First-principles data

[PBE] magnesium niobate in #18 (remark: doubtful: it includes the strain energy of another functional's geometry): formation energy = -2.67 eV per atom [measured: MgNb2O6 (Pbcn): formation enthalpy = -2.966 eV/atom (powder, DSC heat of reaction of MgO with Nb2O5)]
[PBEsol] NbZrC2 in P3m1: formation energy = -0.23 eV per atom
[PBE] BaNiGe in #62: formation energy = -0.50 eV per atom
[WC] 3C-germanium carbide (remark: doubtful: it includes the strain energy of another functional's geometry): formation energy = 0.42 eV per atom
[rSCAN] Al3B5C in Amm2 (remark: doubtful: it includes the strain energy of another functional's geometry): formation energy = 0.12 eV per atom
[PBEsol] Ca2TiSnO6 in R3m: formation energy = -2.72 eV per atom
[PET-MAD-S 1.6 (machine-learned potential)] WVS4, ultrathin sheet: formation energy = -0.99 eV per atom
[AM05] ScBN2 in #156: formation energy = -0.97 eV per atom
[LDA] ZnSnGe2O7 in #5: formation energy = -1.90 eV per atom
[PBE+D3(BJ)] Li4MgPbO4 in #12 (remark: doubtful: it includes the strain energy of another functional's geometry): formation energy = -1.78 eV per atom
[PBE+D3] CuPb4Se4S4 in #160 (remark: doubtful: it includes the strain energy of another functional's geometry): formation energy = -0.15 eV per atom
[BLYP] CuCrTiSe4 in #46 (remark: doubtful: it includes the strain energy of another functional's geometry): formation energy = -0.74 eV per atom
[PBE+U] Gd2Pr3Ni2 in #15: formation energy = -0.18 eV per atom
[PBEsol] MgAg2Cd in Fm-3m: formation energy = -0.19 eV per atom
[r²SCAN] Ga4PAsSb2 in P1, P1 order with 58% unlike pairs (remark: doubtful: it includes the strain energy of another functional's geometry): formation energy = -0.31 eV per atom
[PET-OMat-S (machine-learned potential)] Fe2CoPt in Immm: formation energy = -0.05 eV per atom